First-principles data

LC-ωPBE run on BaGa2HfO6 [R-3] finished: average volume per atom = 14.9 Å³/atom
rVV10 run on PdTiNi2Ge2 [P-6m2] finished: average volume per atom = 14.4 Å³/atom
r2SCAN run on Fe2NiPt [P4/mmm] finished: average volume per atom = 12.7 Å³/atom
r2SCAN run on Mn2Co4AlGe [P4/mmm] finished: average volume per atom = 11.4 Å³/atom
r2SCAN run on HfNb3C3Si [R3m] finished: average volume per atom = 13.0 Å³/atom
HSE06 run on nickel(III) phosphate (NiPO4) [I4_1/a], at 6 GPa finished: average volume per atom = 10.5 Å³/atom
PBEsol run on ScZr4TiPb4 [P4/m] finished: average volume per atom = 22.9 Å³/atom
PBEsol run on Pd3CoPtNi5 [Pm], +3% isotropic strain within the (001) plane finished: average volume per atom = 12.6 Å³/atom
r2SCAN run on Ga4BN2As3 [R3m] finished: average volume per atom = 17.0 Å³/atom
rigid-ion Morse (force field) run on tetragonal calcium titanate, -1.5% uniaxial strain parallel to [110] finished: average volume per atom = 11.2 Å³/atom; vs experiment: unstrained CaTiO3 (I4/mcm): volume 11.76 Å³/atom (298 K, diffraction)
SevenNet-l3i5 (machine-learned potential) run on Ti2FeCo2 [Immm] finished: average volume per atom = 13.6 Å³/atom
MACE-MPA-0 (machine-learned potential) run on Ba2PdNiSb2 [P-6m2] finished: average volume per atom = 29.3 Å³/atom
PET-MAD-S 1.6 (machine-learned potential) run on PdIn [Cmcm] finished: average volume per atom = 20.2 Å³/atom
PET-OMAD-S (machine-learned potential) run on BaPbAu2As2 [P-3m1], -0.8% isotropic strain within the (11-20) plane finished: average volume per atom = 24.5 Å³/atom
SevenNet-0 (machine-learned potential) run on PbBiAsS5 [P-1] finished: average volume per atom = 27.1 Å³/atom
PBEsol run on BaCa2Cd [Cmcm] finished: average volume per atom = 38.9 Å³/atom